Computed values

C3Hf2Nb in P-3m1, +1.6% strain along [0001], no Poisson relaxation; PBEsol; theoretical band-gap energy: 0.0 eV
Ru5Si4Ta in P4/mmm, at 8 gigapascals; PBEsol+DMFT; theoretical band-gap energy: 0.0 eV
InGa2AlP4 in R3m; HISS; theoretical band-gap energy: 2.3 eV
CoMo6Ru in Pm-3; HISS; theoretical band-gap energy: 0.0 eV
In3Zr5 in Cmmm, in the unit cell of Ti5In3; HSE12s; theoretical band-gap energy: 0.0 eV
InV2 in I4/mmm, in the unit cell of V2Al; OFR2; theoretical band-gap energy: 0.0 eV
Au2K2SSe3 in Amm2; r2SCAN+SOC; theoretical band-gap energy: 1.0 eV
Nb3SeTe8 in C2/m; rVV10; theoretical band-gap energy: 0.0 eV
half-Heusler GeHfPt in F-43m, at 10 gigapascals; ωB97X; theoretical band-gap energy: 5.6 eV
Ge2InO7Sc in C2, in the unit cell of YScGe2O7; r2SCANh; theoretical band-gap energy: 4.3 eV
FMnSe in P3m1, +0.75% shear, axes [11-20] and [1-100]; MS-PBEl; theoretical band-gap energy: 0.0 eV
MgSc2GeO6 in P-3m1, -1.6% biaxial strain in the (0001) plane; r2SCAN; theoretical band-gap energy: 0.4 eV
AcH6Rh in R-3m; r2SCAN; theoretical band-gap energy: 2.7 eV
Br2ClF4IK4 in Amm2; PBEsol; theoretical band-gap energy: 1.9 eV
Rh2In3 in P-3m1, at 4 GPa; HSE03; theoretical band-gap energy: 0.0 eV
GeNi2O4 in Fd-3m; HSE12s; theoretical band-gap energy: 4.5 eV
BIn2NP2 in Cm; HSE06; theoretical band-gap energy: 0.5 eV
Sc2Al3N5 in Imm2; optB88-vdW; theoretical band-gap energy: 2.7 eV
Mg4SSeTe2 in Cm; HSE06; theoretical band-gap energy: 2.5 eV
LaScSe3 in Pnma; DD-RSH-CAM; theoretical band-gap energy: 2.6 eV
Be2SnSiAs4 in I-4, +0.8% biaxial strain in the (110) plane; evGW0@r2SCAN; theoretical band-gap energy: 1.3 eV
HgSiSr in P63/mmc; HSE12s; theoretical band-gap energy: 0.0 eV
Ag2CoCuN2Pb4 in I4/mmm; HISS; theoretical band-gap energy: 0.0 eV
Mg4Sn3GeP8 in P1; LDA; theoretical band-gap energy: 1.4 eV
BiRbSr in P4/nmm; HSE06; theoretical band-gap energy: 1.2 eV
ordered In0.25Ga0.75N in Pm; LDA; theoretical band-gap energy: 1.0 eV; vs measured: In0.25Ga0.75N (alloy, P63mc): band gap = 2.55 eV (film, 105 nm, 295 K, optical transmission)
Sn2S3Te in P-3m1, +0.5% biaxial strain in the (0001) plane; HSE06+D3(BJ); theoretical band-gap energy: 1.1 eV
HfZr5AuSn in Pmm2; PBEsol; theoretical band-gap energy: 0.0 eV
As4CdGa4Te in R3m; HSE06; theoretical band-gap energy: 0.5 eV
AsRb2SbZn2 in P-6m2, in the unit cell of K2Zn2AsSb; HSE06; theoretical band-gap energy: 0.5 eV
Sr2Ag2PAs in P-6m2, at 2 GPa; r2SCAN0; theoretical band-gap energy: 1.7 eV
Sc8Zr2ZnIn in I4/mmm; MS-PBEl; theoretical band-gap energy: 0.0 eV